compound & symmetry & case & theory & result & experiment \\
\hline
K2Au2I3Cl & Cm & - & DFT-PBEsol & mass density 3.747 g/cm^3; average nearest-neighbor distance 2.631 Å; a-axis lattice constant 15.74 Å; lattice parameter b 5.478 Å; unit cell dimension c 9.289 Å; angle between the a and c axes of the conventional cell 100.5 deg & - \\
Nb-Pt-Tl compound NbPtTl & F-43m & - & DFT (r2SCAN) & mass density 13.14 g/cm^3; average nearest-neighbor distance 2.724 Å; a-axis lattice constant 6.291 Å; average distance from the Tl site to its 4 nearest neighbors 2.724 Å & - \\
AgCOBr & Pmn21 & - & HSE06+D3 & mass density 3.805 g/cm^3; average nearest-neighbor distance 1.766 Å; a-axis lattice constant 4.247 Å; lattice parameter b 8.720 Å; unit cell dimension c 5.086 Å; avg. 1NN shell distance (Ag site) 2.106 Å & - \\
Sc-Mn-Ni-Rh compound ScMnNiRh & Pmmm & - & DFT (r2SCAN) & mass density 7.449 g/cm^3; average nearest-neighbor distance 2.645 Å; mean Rh–neighbor distance (8 nearest neighbors) 2.671 Å; mean Ni–neighbor distance (8 nearest neighbors) 2.671 Å & - \\
Ni4Ca2B4ON & Cmmm & - & DFT (r2SCAN) & mass density 5.150 g/cm^3; average nearest-neighbor distance 1.823 Å; a-axis lattice constant 4.902 Å; lattice parameter b 10.42 Å; unit cell dimension c 4.900 Å; average distance from the Ni site to its 4 nearest neighbors 2.076 Å & - \\
CrB-type CoY & - & - & DFT (r2SCAN) & mass density 6.106 g/cm^3; average nearest-neighbor distance 2.529 Å; a-axis lattice constant 4.127 Å; lattice parameter b 10.09 Å; unit cell dimension c 3.862 Å; average distance from the Co site to its 9 nearest neighbors 2.788 Å & a = 4.106, b = 10.358, c = 3.906 Å (single-crystal and powder diffraction, on the paper's own axes) \\
Rh-Pd compound Rh5Pd & P4/mmm & - & DFT (r2SCAN) & mass density 12.35 g/cm^3; average nearest-neighbor distance 2.670 Å; a-axis lattice constant 2.697 Å; unit cell dimension c 11.48 Å; average distance from the Pd site to its 12 nearest neighbors 2.734 Å & - \\
Hf-Ti-V-Mn compound Hf2TiV6Mn3 & Immm & - & DFT (r2SCAN) & mass density 8.626 g/cm^3; average nearest-neighbor distance 2.517 Å; a-axis lattice constant 4.266 Å; lattice parameter b 8.787 Å; unit cell dimension c 8.989 Å; mean Ti–neighbor distance (14 nearest neighbors) 2.783 Å & - \\
ZrLi2AgNaO4 & Cm & - & DFT (r2SCAN) & mass density 4.528 g/cm^3; average nearest-neighbor distance 2.042 Å; a-axis lattice constant 11.05 Å; lattice parameter b 3.234 Å; unit cell dimension c 7.711 Å; angle between the a and c axes of the conventional cell 127.0 deg & - \\
Li-Cu compound Li3Cu & Pmm2 & - & DFT (r2SCAN) & mass density 2.343 g/cm^3; a-axis lattice constant 2.647 Å; lattice parameter b 4.523 Å; unit cell dimension c 4.995 Å & - \\
PbCd3S2Te2 & P3m1 & - & DFT (r2SCAN) & mass density 5.588 g/cm^3; average nearest-neighbor distance 2.710 Å; a-axis lattice constant 4.358 Å; unit cell dimension c 15.61 Å; average distance from the Pb site to its 4 nearest neighbors 3.055 Å & - \\
NiIrY2B2N2 & P-4m2 & - & DFT (r2SCAN) & mass density 8.253 g/cm^3; average nearest-neighbor distance 1.862 Å; a-axis lattice constant 3.568 Å; unit cell dimension c 7.560 Å; average distance from the Ir site to its 4 nearest neighbors 2.152 Å & - \\
ordered In0.75Al0.25P & R3m & - & DFT (r2SCAN) & mass density 4.216 g/cm^3; average nearest-neighbor distance 2.480 Å; a-axis lattice constant 4.098 Å; unit cell dimension c 40.23 Å; average distance from the P site to its 4 nearest neighbors 2.512 Å & - \\
Ga2SiS & I-42d & - & hybrid DFT (HSE06) & mass density 3.816 g/cm^3; average nearest-neighbor distance 2.400 Å; a-axis lattice constant 5.552 Å; unit cell dimension c 11.27 Å; mean Si–neighbor distance (4 nearest neighbors) 2.384 Å & - \\
Zn4SSe2Te & P4/mmm & - & DFT (r2SCAN) & mass density 6.149 g/cm^3; average nearest-neighbor distance 2.536 Å; a-axis lattice constant 3.810 Å; unit cell dimension c 10.77 Å; average distance from the Zn site to its 6 nearest neighbors 2.695 Å & - \\
Sn3PbSi2 & Imm2 & - & DFT (r2SCAN) & mass density 5.591 g/cm^3; average nearest-neighbor distance 2.676 Å; a-axis lattice constant 4.397 Å; lattice parameter b 4.428 Å; unit cell dimension c 18.90 Å; average distance from the Pb site to its 4 nearest neighbors 2.773 Å & - \\
Ti-Sn compound Ti3Sn & Pm-3m & -1.6% (001) biaxial strain & DFT (r2SCAN) & mass density 6.121 g/cm^3; average nearest-neighbor distance 2.891 Å; minimum distance from Sn to its nearest neighbors 2.891 Å; maximum first-shell bond length around tin 2.951 Å; εzz (z normal to the (001) plane) 2.479 % & unstrained Ti3Sn (P63/mmc): density = 6 g/cm³ \\
BiAsTe2S & P2/m & - & r²SCAN+D3(BJ) & mass density 6.540 g/cm^3; average nearest-neighbor distance 2.780 Å; a-axis lattice constant 7.166 Å; lattice parameter b 4.075 Å; unit cell dimension c 10.23 Å; angle between the a and c axes of the conventional cell 103.7 deg & - \\
ZrAs2O6F2 & P-3m1 & - & HSE06+D3 & mass density 3.661 g/cm^3; average nearest-neighbor distance 1.700 Å; a-axis lattice constant 5.683 Å; unit cell dimension c 6.084 Å; average distance from the Zr site to its 6 nearest neighbors 2.061 Å & - \\
HfSn2SiO8 & Imm2 & - & DFT-PBEsol & mass density 7.113 g/cm^3; average nearest-neighbor distance 1.903 Å; a-axis lattice constant 6.571 Å; lattice parameter b 6.589 Å; unit cell dimension c 6.168 Å; average distance from the Hf site to its 6 nearest neighbors 2.065 Å & - \\
Co-Al compound Co5Al & Cmmm & - & DFT (r2SCAN) & mass density 7.914 g/cm^3; average nearest-neighbor distance 2.466 Å; a-axis lattice constant 3.582 Å; lattice parameter b 10.49 Å; unit cell dimension c 3.591 Å; average distance from the Co site to its 12 nearest neighbors 2.511 Å & - \\
Hf-Ti-Zr-Pd compound HfTiZr6Pd4 & I4mm & - & DFT (r2SCAN) & mass density 8.537 g/cm^3; average nearest-neighbor distance 2.862 Å; a-axis lattice constant 4.658 Å; unit cell dimension c 21.50 Å; mean Hf–neighbor distance (14 nearest neighbors) 3.108 Å; mean Ti–neighbor distance (14 nearest neighbors) 3.106 Å & - \\
Si & P-62m & - & DFT (r2SCAN) & mass density 3.339 g/cm^3; average nearest-neighbor distance 2.602 Å; a-axis lattice constant 7.323 Å; unit cell dimension c 2.707 Å; avg. 1NN shell distance (Si site) 2.709 Å & Si (Fd-3m): density = 2329 kg/m³ (293 K) \\
Y-Cd-Ag compound Y3Cd2Ag & P4/mmm & - & DFT (r2SCAN) & mass density 6.547 g/cm^3; average nearest-neighbor distance 3.186 Å; a-axis lattice constant 3.684 Å; unit cell dimension c 11.20 Å; average distance from the Cd site to its 8 nearest neighbors 3.230 Å & - \\